{"compound": "Cu9SbAs2S12", "space_group": "I-42m", "method": "HSE06 hybrid DFT", "heat of formation [eV/atom]": -0.31}
{"compound": "SnCdCu2Te2Se2", "space_group": "No. 5", "method": "r2SCAN+rVV10", "heat of formation [eV/atom]": -0.33}
{"compound": "Ti4LiN5", "space_group": "No. 12", "method": "r2SCAN meta-GGA", "heat of formation [eV/atom]": -1.78}
{"compound": "Bi4GeTe7", "space_group": "No. 164", "expt.": "formation enthalpy -231.7 kJ/mol (powder, 298 K, EMF of concentration cells)", "method": "r2SCAN+rVV10", "heat of formation [eV/atom]": -0.23}